Li6VCl8 Suzuki phase; r²SCAN+U; mean atomic volume: 18.0 A^3/atom; vs experimental value: volume 18.18 Å³/atom (diffraction)
B4 Co5 U2 (Fmmm), compare: mixture; DFT (PBEsol); PBEsol equilibrium volume: 10.72 A^3/atom; formation energy calculated with the PBEsol functional: -0.412 eV per atom; largest magnetic moment on any atom in GGA-PBEsol: 0.87 μ_B
Li5 S7 Ta2 (Cm), NM calculation; DFT (r2SCAN); mean atomic volume: 18.1 A^3/atom
BaRu2P2 (I4/mmm); DFT (PBE); volumetric mass density: 6.64 g/cc; formation energy with respect to competing phases: -289 meV atom⁻¹; crystal binding energy relative to isolated atoms: 5.43 eV per atom; D(EF): 0.34 per eV per atom
NaBaInAs2 (I-4m2); r²SCAN+rVV10; volumetric mass density: 5.28 g/cc; formation energy with respect to competing phases: 51 meV atom⁻¹; crystal binding energy relative to isolated atoms: 3.26 eV per atom
C1 Hf2 O2 (R-3m); r²SCAN+rVV10; volumetric mass density: 10.09 g/cc; crystal binding energy relative to isolated atoms: 7.88 eV per atom
Cu4Mn7O16 (C2221); DFT (r2SCAN); volumetric mass density: 5.38 g/cc; formation energy with respect to competing phases: 4 meV atom⁻¹; crystal binding energy relative to isolated atoms: 4.78 eV per atom
Co3 Fe1 Se8 (P2/m); r²SCAN+rVV10; volumetric mass density: 7.06 g/cc; formation energy with respect to competing phases: 7 meV atom⁻¹; crystal binding energy relative to isolated atoms: 3.81 eV per atom; D(EF): 0.22 per eV per atom
silicon (Si) (I-42d), NM calculation; DFT (PBE); formation enthalpy: 0.33 eV per atom
Sn1 Ti1 Zn1 (P63/mmc), NM calculation; DFT (r2SCAN); formation enthalpy: -0.09 eV per atom
Rb2Se (P42/mnm); DFT (PBE); volumetric mass density: 2.58 g/cc; crystal binding energy relative to isolated atoms: 2.37 eV per atom; vs experimental value: Rb2Se (Fm-3m): density 3.22 g/cm³, cohesive energy 2.78 eV per atom (heats of formation)
potassium dithioferrate (KFeS2) (C2/c); hybrid DFT (HSE06); computed smallest direct gap: 2.63 eV
MnUO4(CO3) (P2); r²SCAN+rVV10 (remark: the magnetic order is undecided); total magnetic moment per atom: 0.10 μB/atom
Ag3 Mn4 O8 (P2/m); r²SCAN+U; formation enthalpy: -1.46 eV per atom
C1 Cl1 La1 N2 (Pnma); DFT (r2SCAN); high-frequency dielectric constant ε∞ (r2SCAN): 4.41
Ca1 Cs2 F6 Mg1 (R-3m); r²SCAN0; formation enthalpy: -3.69 eV per atom
Fe1 H3 Y1 (Cmcm); DFT (PBEsol); volumetric mass density: 5.49 g/cc; D(EF): 0.22 per eV per atom
Br6 La1 Rb3 (R-3c); DFT (PBE); mean atomic volume: 44.6 A^3/atom
Ruddlesden-Popper strontium orthotitanate; G0W0 with the Bethe-Salpeter equation (from r²SCAN); lowest direct exciton energy (G0W0+BSE): 3.84 eV; Eb (lowest singlet exciton, G0W0 QP levels): 0.46 eV
Bi1 Cl2 La1 O2 (P21/m); r²SCANh; formation enthalpy: -2.48 eV per atom
Cs2ZnSi2P4 (C222); r²SCAN+rVV10; volumetric mass density: 3.91 g/cc; formation energy with respect to competing phases: 180 meV atom⁻¹; crystal binding energy relative to isolated atoms: 3.36 eV per atom
Be3 Pd2 Ru1 (P4/mmm); DFT (r2SCAN); computed Eg: 0.00 eV
Cs1 Cu1 Se1 (P63/mmc); hybrid DFT (HSE06); computed smallest direct gap: 1.47 eV
B1 S1 Ti2 (P63/mmc); DFT (PBE); modulus of elasticity in shear: 115 GPa; elastic modulus (E): 276 GPa